DFT results

Q: What does LDA give for the (001) surface of intermetallic MgIn₄Ga₄ (I4/mmm, tetragonal) (t_film = 9.4 Å)?
A: The work function φ is 4.1 eV.

Q: What does PBEsol give for a neutral vacancy on the Se sublattice (next to 2 Ge and 1 Sn) in a sheet of Ge₆SnSe₈ (calculated in a cell of 30 atoms)?
A: The thickness between the outermost atoms is 3.607 Å, the mean outward displacement of first-shell atoms from the defect site is 0.140 Å and the maximum host-atom displacement is 0.729 Å.

Q: What does PBEsol+D3(BJ) give for SrCaNI (R-3m) (remark: doubtful)?
A: The average electron effective mass is 0.25 m₀.

Task: estimate the PBEsol result for WMoPt4 (P4/mmm).
Answer: c33 453.8 GPa, c44 120.2 GPa, VRH Poisson's ratio 0.306, polycrystalline longitudinal sound velocity 4.862 km/s, isotropic aggregate VS 2.569 km/s and θD from elastic constants 346.4 K

Task: estimate the r2SCAN+D3(BJ)-ATM+SOC result for a neutral Ag-on-In antisite in AgInBi (F-43m) (24-atom cell) (remark: doubtful).
Answer: electronic DOS in a window of about ±0.4 eV centered on the Fermi energy 0.406 states/eV per atom

Q: What does r²SCAN give for Sn incorporated on the Ga sublattice (next to 1 N) in Ga₇AlN₅As₃ (P3m1, trigonal) (1 out of 14)?
A: The lattice parameter along the a axis is 7.069 Å, the c-axis length is 5.725 Å, the mean separation between the doped site and its nearest neighbour (NN) is 2.081 Å and the ΔV_atom/V_atom is 2.726 %.

Task: estimate the TM result for Ir substituting for Ru in CaRuBN (P4/nmm) (25% Ir).
Answer: electronic DOS in a window of about ±0.4 eV centered on the Fermi energy 0.457 states/eV per atom

Task: estimate the HSE06 result for a neutral H interstitial in Pd2SnTe3Se3 (Cm) (27-atom cell, from the pure elements) (remark: doubtful: it includes the strain energy of another functional's geometry).
Answer: E_form 0.5 eV

Q: What does r2SCAN+rVV10 give for a neutral vacancy on the Y sublattice in YAlSi (yttrium aluminum silicide) (P31m, trigonal) (vs. pure elements, 54 atoms/cell)?
A: The E_form is 3.0 eV.

Task: estimate the HSE06 result for the (010) surface of Rb2SrSn2Se4 (C2/m) (4.2 Å film).
Answer: calculated minimum direct band gap 1.780 eV

Q: What does vdW-DF give for intermetallic Fe₃Co₃Ga₂ (Pmmm, orthorhombic)?
A: The electronic DOS in a window of about ±0.4 eV centered on the Fermi energy is 0.773 states/eV per atom, the spin polarisation near the Fermi level is -29.34 % and the largest atomic spin magnetic moment is 2.721 μ_B.

Task: estimate the HSE06 result for the (0001) surface of Sc2Hf2Zr (R-3m) (13.0 Å film).
Answer: calculated energy gap 0.0 eV

Task: estimate the BEEF-vdW result for a film, in (110) orientation, of intermetallic ThAu₂In (thickness: approx. 12 Å).
Answer: work function φ 4.2 eV

Task: estimate the r2SCAN-L result for Zn incorporated on the Ni sublattice in intermetallic ScNi₂Al₃ (P6₃/mmc, hexagonal) (1 out of 16).
Answer: electronic DOS in a window of about ±0.4 eV centered on the Fermi energy 0.422 states/eV per atom

Q: What does HSE06 give for the (110) surface of Fr₂NaInF₆ (francium sodium indium fluoride) (Fm-3m, cubic) (t_film = 12.7 Å)?
A: The calculated minimum direct band gap is 6.791 eV.

Q: What does PBEsol give for Cr substituting for Mo (site 2 of 3) in Nb9Mo7 (Pm-3m) (1 in 14)?
A: The substitutional energy is 0.5 eV.

Task: estimate the PBEsol result for intermetallic CrIr (P4/mmm, tetragonal).
Answer: electronic DOS in a window of about ±0.2 eV centered on the Fermi energy 0.926 states/eV per atom and mean Fermi velocity ⟨vF⟩ 4.266 10⁵ m/s

Task: estimate the r²SCAN result for Re incorporated on the Mg sublattice in Mg₂PN₃ (Cmc2₁, orthorhombic) (1 out of 16).
Answer: total spin magnetic moment of the cell 3 μ_B

Q: What does LDA give for a two-dimensional crystal of orthorhombic silicon diphosphide (Pnma, orthorhombic) (3 layers thick)?
A: The calculated energy gap is 1.2 eV.
Experiment gives bulk SiP2 (Pnma) an optical gap of 2.06 eV (5.5 K, A-exciton photoluminescence).

Q: What does HLE17 give for the (110) surface of thortveitite-type manganese pyroarsenate (t_film = 10.4 Å) (remark: not the ground state)?
A: The largest atomic spin magnetic moment is 4.679 μ_B.

Q: What does r²SCAN give for a neutral vacancy on the Y sublattice in CaY₆Se₈ (calcium yttrium selenide) (Fm-3m, cubic) (calculated in a cell of 60 atoms)?
A: The mean outward displacement of first-shell atoms from the defect site is 0.009 Å and the maximum host-atom displacement is 0.083 Å.

Q: What does HSE06 give for BaSn₂Ge (barium tin germanide) (I-42m, tetragonal)?
A: The volume is 29 A^3/atom.

Task: estimate the r²SCAN result for a film, in (110) orientation, of Cu₈Sb (copper antimonide) (~11 Å thick, outermost Cu replaced by Mn).
Answer: electronic DOS in a window of about ±0.2 eV centered on the Fermi energy 0.472 states/eV per atom, spin polarisation near the Fermi level -43.78 % and largest atomic spin magnetic moment 4.264 μ_B

Q: What does r²SCAN give for the (010) surface of intermetallic MgLa₂Pt₂Al₃ (Cm, monoclinic) (t_film = 6.5 Å)?
A: The work function φ is 3.4 eV.